Mg2Ir3Sb (P-3m1) by PBEsol → elastic constant C44 50.42 GPa, free-carrier plasma energy averaged over all directions 3.280 eV, ħω_p,ab 3.076 eV, unscreened plasma frequency along c 3.653 eV, mean ρ0 × λ over crystal directions 25.49 10⁻¹⁶ Ω m², resistivity–mean free path product in the basal plane 27.41 10⁻¹⁶ Ω m²
Cu3Sn (P63/mmc) by HSE06 → theoretical bandgap energy 0.00 eV [measured: Cu3Sn (Cmcm): band gap 0 eV (metallic, no gap)]